Calculated properties

1. Na2Si2O5 [Pbcm]: DFT (r2SCAN) magnetic moment 0.00 μB per atom
2. ZnNi₂Si [P4/mmm]: RPA on RPBE's orbitals, for r²SCAN's lowest face surface energy by the RPA 1.55 J/m²
3. TiSbTe [P4/nmm]: DFT (r2SCAN) volume 23.7 Å³ per atom
4. Ta₇Cu₃O₁₉ [P6₃/m]: DFT (PBEsol) volume 11.6 Å³ per atom
5. Rh₂Y₂CaGeSi₂ [Cmcm]: DFT (r2SCAN) bulk modulus 95 GPa
6. GaAgLi₄As₂Se [Cccm], neutral point defect V_Se, at the Se-rich extreme: hybrid DFT (HSE06) formation energy 4.66 eV
7. TiZr₃C₄(101) slab [C2/m]: DFT (r2SCAN) work function 4.15 eV
8. Ga₃PtSr₂ [P-6m2]: DFT (r2SCAN) volume 25.1 Å³ per atom
9. dicobalt germanide [Cmcm]: DFT (r2SCAN) volume 11.7 Å³ per atom
10. TcRe₃C₂ [Pmn2₁]: DFT (PBEsol) formation energy -0.12 eV per atom
11. GaBeB₃O₇(100) slab [P2₁/m]: DFT (r2SCAN) surface energy 1.12 J/m²
12. Ga₂GeS [I-42d]: hybrid DFT (HSE06) computed band gap 1.65 eV
13. BeZnS₂ [Pmc2₁], neutral point defect V_Zn: DFT (r2SCAN) change of the net moment by a vacancy 1.75 μB
14. CoTe₃ [Pnnm]: r²SCAN+rVV10 magnetic moment 0.00 μB per atom
15. AlNb₃Hf₂GeSi₂(101) slab [Pnma]: DFT (r2SCAN) (remark: on (101), C next to Hf and Nb, H to Al and Nb) energy of CH4's fragments side by side in r2SCAN -0.92 eV
16. Zr3Pt2N2 [R-3m], (0001) surface: DFT (r2SCAN) surface energy 0.99 J/m²
17. boron monosulfide [R3m]: HSE06+D3 computed band gap 2.78 eV; vs experimental value: BS (rhombohedral layered r-BS, R-3m): band gap 3.1 eV (powder, 300 K, UV-visible absorption spectroscopy)
18. Mo₂Nb₁₈O₅₁ [C2/m]: DFT (PBEsol) magnetic moment 0.00 μB per atom
19. GaAg₁₁GdAs₃Se₁₆(110) slab [Cm]: r²SCAN+rVV10 (remark: may be polar) surface energy 0.40 J/m²
20. In₂Ir₂Tm₃Dy₅ [F-43m]: DFT (r2SCAN) shear modulus 33 GPa, Young's modulus 87 GPa
21. LaSbTe [P4/nmm]: r²SCAN+rVV10 surface energy of the lowest termination of the easiest face 0.48 J/m², work function of the lowest termination of the easiest face 5.53 eV
22. Zn₃CdI₆ [P2₁/m]: r²SCAN+rVV10 density 4.97 g/cm³, cohesive energy 2.07 eV/atom
23. In₆As₂Se₅S [Pmm2]: hybrid DFT (HSE06) computed least direct gap 1.27 eV, computed band gap with spin-orbit coupling 1.24 eV
24. Sr6Hf4Ti5O24 [Cm], (110) surface: DFT (r2SCAN) surface energy 1.17 J/m²
25. TaTi₄Ge₃ [I4/mcm]: DFT (r2SCAN) density 7.60 g/cm³, energy above competing phases 23 meV/atom, cohesive energy 5.45 eV/atom, states at Fermi level 0.67 per eV per atom
26. WTi₃Ge₄Sb₄(001) slab [P4mm], slab: large: RPBE adsorption energy of H by RPBE -0.11 eV, adsorption energy of OH by RPBE 0.18 eV, adsorption energy of H less that of OH by RPBE -0.29 eV
27. La₃BaSb₃ [R3c]: r²SCAN+rVV10 formation energy -1.32 eV per atom
28. Zn₃AsTe₂ [Cc]: DFT (r2SCAN) computed band gap 0.00 eV
29. Cu₃TaPo₄ [P-43m]: DFT (r2SCAN) density 8.85 g/cm³, energy above competing phases -18 meV/atom, cohesive energy 3.61 eV/atom
30. Mg₃Li₂Ge₂Se₈ [P-4]: the study of doping limits (r²SCAN, against HSE06's band edges) p-type doping limit above the valence-band top 1.21 eV, n-type doping limit below the conduction-band bottom 0.95 eV, lower doping limit 0.95 eV
31. AlMg₃Cu₈GdSi₃Te₄Se₁₂ [Pm]: DFT (r2SCAN) density 5.11 g/cm³, energy above competing phases 76 meV/atom, cohesive energy 3.68 eV/atom
32. Pt₂SrSi [P6₃/mmc]: DFT (r2SCAN) density 9.92 g/cm³, cohesive energy 5.36 eV/atom, states at Fermi level 0.411 per eV per atom